tetragonal Nb2Co2GaSb in I-42d, No. 122 / DFT-HSE06 / calculated minimum direct energy gap 1.26 eV
monoclinic BaCoSiO4 (barium cobalt orthosilicate) in Cc, No. 9 / DFT-PBEsol / formation energy from the elements -2.3 eV atom⁻¹
cubic antiperovskite manganese antimony nitride / DFT-PBE / maximum magnetic moment on an individual atom 2.51 μ_B / saturation magnetization 0.49 T / absolute value of the spin polarization at EF 8 % / energy gain of the FM state over the most stable alternative spin configuration -166 meV per magnetic atom [observed: Mn3SbN (T1 tetragonal (c/a > 1), P4/mmm): ordered moment = 0.3 μB (for Mn, Mn(III) site, neutron diffraction)]
perovskite-type RbNbO3 in Amm2 / r2SCAN+U / theoretical density 5.45 g/cm³ / energy above the convex hull of competing phases 28 meV/atom
orthorhombic TcCl4 (technetium tetrachloride) in Fdd2, No. 43 / r2SCAN+rVV10 / formation energy from the elements -1.0 eV atom⁻¹
Hf3Zr4Co2B10 in Cmmm, no spin / DFT-r2SCAN / formation energy from the elements -0.9 eV atom⁻¹
triclinic Na5Mn4Fe2Sb6 in P1, No. 1 / DFT-r2SCAN / theoretical density 4.55 g/cm³ / energy above the convex hull of competing phases 79 meV/atom / E_coh 2.86 eV atom⁻¹
BaSr2Mn3O9 in P4/mmm / r2SCAN+U / energy gain of the FM state over the most stable alternative spin configuration -37 meV per magnetic atom
MnP-type palladium monosilicide / DFT-PBE / bulk modulus B 151 GPa
tetragonal Fe2VSb3O12 in I4_1md, No. 109 / a learned potential, at 300 K with vibrations, on a structure that the potential relaxed and DFT didn't / volume at 300 K from a machine-learned potential including vibrational effects 10.93 Å3/atom
tetragonal CsCuF4 in P4/mmm, No. 123 / DFT-r2SCAN / theoretical density 4.79 g/cm³ / energy above the convex hull of competing phases -21 meV/atom / E_coh 3.55 eV atom⁻¹
Sr2Si(CN2)4 in I-4 / G0W0@r2SCAN, before the exciton / calculated G₀W₀ quasiparticle gap (excitonic effects neglected) 7.24 eV
orthorhombic FeCrBr4 in P2_12_12, No. 18 / r2SCAN+U+rVV10 / theoretical density 4.62 g/cm³
CuMnTeO6 in Pnn2, pH: 7 / a Pourbaix diagram (r2SCAN+U, with tabulated energies of ions and oxides) / atomic fraction lost to dissolution or gas evolution at pH 7 and 1.23 V (excluding O and H) 0.0 % / volume ratio of oxygen-containing solid products to the parent phase at pH 7 and 1.23 V 0.0
tetragonal GdMg4Cu2Au2 in I4/mmm, No. 139 / DFT-r2SCAN / formation energy from the elements -0.3 eV atom⁻¹
tetragonal ScB4 in P4/mbm, No. 127 / DFT-PBE / formation energy from the elements -0.5 eV atom⁻¹